Calculated properties

According to DFT-HSE06, M'-type GdTaO4 has a calculated smallest direct gap of 6.08 eV and a calculated electronic band gap Eg with SOC included of 5.63 eV.
According to DFT-r2SCAN, a (311) slab of Ho2Al2Ge3 in C2/m has a work function φ of 4.0 eV.
At the HSEsol level, In2SbAs in P-4m2 shows a calculated energy gap of 0.1 eV. Experimentally, InAs0.50Sb0.50 (alloy, zinc blende, F-43m) has a band gap of 0.11 eV (film, 5 K, magneto-infrared transmission).
According to r2SCAN+rVV10, from the optical spectrum, Bi3MgO6 in R-3 has a free-carrier plasma energy of 0.91 eV.
At the r2SCAN+U level, Cu2VO5 in P2_1/c shows a mass per unit volume of 4.19 g/cm^3.
At the r2SCAN+rVV10 level, CuGeSiP3 in Cc shows a K0 of 100 GPa.
According to r2SCAN+U, Zn2GeO4 in Imma has a ΔEf of -1.8 eV/atom.
At the DFT-r2SCAN level, LaP2 in Cc shows a cell volume per atom of 23 A^3/atom. In the lab, LaP2 (Cc) shows a volume of 22.77 Å³/atom (diffraction).
At the DFT-r2SCAN level, Y2Cu2Tl in Cmmm shows a mass per unit volume of 7.84 g/cm^3 and a DOS at EF of 0.74 per eV per atom.
According to r2SCAN+rVV10, BaCaZnP2 in Cmc21 has a cell volume per atom of 24 A^3/atom.
At the PBEsol, of the electrons alone, at long wavelengths level, orthorhombic MgSiN2 in Pna2_1 shows a RI of 2.102 and a birefringence of 0.032.
At the DFT-r2SCAN level, Ti4ON in Fdd2 (spin-orbit: if heavy) shows a ρ(300 K) for 8 nm × 8 nm wire (r2SCAN, SOC-corrected where applicable) of 34.3 uOhm cm.
According to HSE06+D3, Li2SnSeS2 in Cmc21 has a total magnetic moment per atom of 0.0 μB/atom.
At the DFT-r2SCAN level, TiAl3C3 in P6_3/mmc shows a minimum directional plasma frequency of 0.69 eV, a largest principal plasma frequency of 4.57 eV, an unscreened plasma frequency along a of 4.57 eV, an unscreened plasma frequency along b of 4.57 eV, a Drude plasma frequency for E ∥ c of 0.69 eV and a Fermi velocity (RMS average) of 5.40 10⁵ m/s.
According to DFT-r2SCAN, a (114) slab of Sc3TaRu4 in I4/mmm has a work function φ of 4.1 eV.
According to r2SCAN, for the best-conducting or the mean polarisation, Ni2Pa3B2N3 in I4/mmm (remark: above a zero of ε1 at 0.81 eV that is too damped to count) has an energy of the first plasmon for the polarisation of highest conductivity or averaged over polarisations of 17.86 eV.
According to r2SCANh, InB3O6 in C2 has a high-frequency relative permittivity of 2.58, a wavenumber of the lowest optical phonon at the Γ point of 139 1/cm and a highest optical phonon frequency for q → 0 including the nonanalytic term of 1597 1/cm.
At the DFT-HSE06 level, BaB2Se6 in Cmce shows a calculated smallest direct gap of 2.63 eV and a calculated electronic band gap Eg with SOC included of 2.61 eV.
At the r2SCAN+rVV10 level, Sc2CoCuSn2 in P3m1 shows a shear modulus of elasticity of 56 GPa and an elastic modulus (E) of 138 GPa.
At the r2SCAN+rVV10 level, SbAsTe3 in C2/m shows a cell volume per atom of 31 A^3/atom.
According to derived from AMSET without the carriers' screening of phonons (r2SCAN's bands fitted to HSE06's, with spin-orbit coupling), and from the phonons' Boltzmann equation (r2SCAN), Ag2CdGeS4 in Pmn2_1 (temperature: 600, bands: hse06, carriers: electrons, doping: 19) has a maximum n-type thermoelectric figure of merit at 600 K (κL scaled from 300 K) of 0.443.
According to DFT-r2SCAN, a (210) slab of InMo4O6 in P4/mbm has a specific surface energy of 1.0 J m⁻².
At the DFT-r2SCAN level, a (110) slab of NaGaTe2 in I4/mcm shows a valence band maximum below the vacuum level of 4.0 eV.
At the DFT-r2SCAN level, Tl5As in C2/m shows a cell volume per atom of 29 A^3/atom.